Computed values

Crystal; Space group; System; Theory; Remark; Calculated smallest direct gap [eV]; measured
CdZn3Se4 (cadmium zinc selenide); P-4m2, #115; +0.75% biaxial strain in the (110) plane; PBEsol+U; -; 1.107; CdZn3Se4 (alloy, F-43m): band gap = 2.46 eV (film, 15 K, photoluminescence)
hydrogen (H); Pa-3, #205; at 2 GPa; rSCAN; -; 10.18; H2 (solid, P63/mmc): optical gap = 10.9 eV (electronic excitation threshold at zero pressure)
TaNbCo2Si2; P-4m2; -0.75% biaxial strain in the (001) plane; DD-r2SCANH+SOC; doubtful: the step to a band edge, which was taken from another method's bands, may not hold here; 1.794; -
CaPb2SnTe4 (calcium lead tin telluride); P4/mmm, #123; on the lattice of SrPb2SnTe4; PBEsol; -; 0.797; -
GaAl2BN4; I-4, #82; at 2 GPa; HSE06; -; 4.370; -
AlB3N4; P-4m2, #115; -1.5% uniaxial strain along [110]; HSE06; -; 4.920; -
CaHgBr2 (calcium mercury bromide); R-3m, #166; -; HSE06; -; 4.146; -
tin monosulfide (SnS); Cmc21, #36; -; HSE06; -; 1.288; SnS (orthorhombic, Pnma): smallest direct gap = 1.3 eV
Na4AuIBrCl; P2/m, #10; +1.6% uniaxial strain along [001]; PBEsol; -; 2.325; -
BAl3P3As; P3m1, #156; -; DD-RSH-CAM; -; 1.306; -
ScSbO4; Cmmm, #65; +1.6% uniaxial strain along [010]; RS-DDH; -; 3.902; -
CaMg2H6 (calcium magnesium hydride); P4/mmm, #123; +0.8% biaxial strain in the (110) plane; r2SCAN+D3(BJ)-ATM; -; 2.871; -